DFT results

tetragonal NiH (nickel monohydride) (space group P42/mmc) / PET-OMAD-S (machine-learned potential) (remark: without LO-TO splitting) / highest optical phonon frequency at Γ: 1544 cm-1
hexagonal InGaSe3 (space group P63/mmc), using the InGaS3 cell parameters / PBE / nearest-neighbor distance averaged over all atoms: 2.475 Å / mean first-shell distance ⟨R⟩ for the Se site: 2.564 Å
trigonal Se (elemental selenium) (space group P3121) / PBEsol / c33: 103.4 GPa / c44: 38.30 GPa / isotropic Poisson ratio (VRH): 0.224 / speed of sound (longitudinal, polycrystalline): 3.183 km s⁻¹ / polycrystalline shear wave velocity: 1.897 km s⁻¹ / Debye temperature from elastic constants: 216.6 K [expt.: C33 = 74.1 GPa (hexagonal, single crystal, 300 K), C44 = 14.9 GPa (hexagonal, single crystal, 300 K), Poisson's ratio = 0.27, longitudinal speed of sound = 3350 m/s (293 K), Debye temperature = 150 K (hexagonal); Se (amorphous): transverse speed of sound = 0.96 km/s (290 K)]
orthorhombic BaCa2Ti3O9 (space group Cmmm) / PBE / formation energy per atom: -3.08 eV/atom
CoTi (space group Pm-3m), on the lattice of CoFe / EAM (force field) / speed of sound (longitudinal, polycrystalline): 7.734 km s⁻¹ / polycrystalline shear wave velocity: 3.362 km s⁻¹ / Debye temperature from elastic constants: 502.8 K [expt.: unstrained CoTi (Pm-3m): Debye temperature = 400 K (from elastic constants, quoted from Siethoff)]
rock salt hafnium(IV) carbide (space group Fm-3m) / PBEsol / compression modulus: 255 GPa [expt.: bulk modulus = 241 GPa (298 K)]
rhombohedral NaHNb2O6 (space group R3) / PBE / volume per atom: 12.3 Å^3/atom
B2 MnHg / SevenNet-0 (machine-learned potential) / volume per atom: 18.5 Å^3/atom [expt.: volume = 18.21 Å³/atom (diffraction)]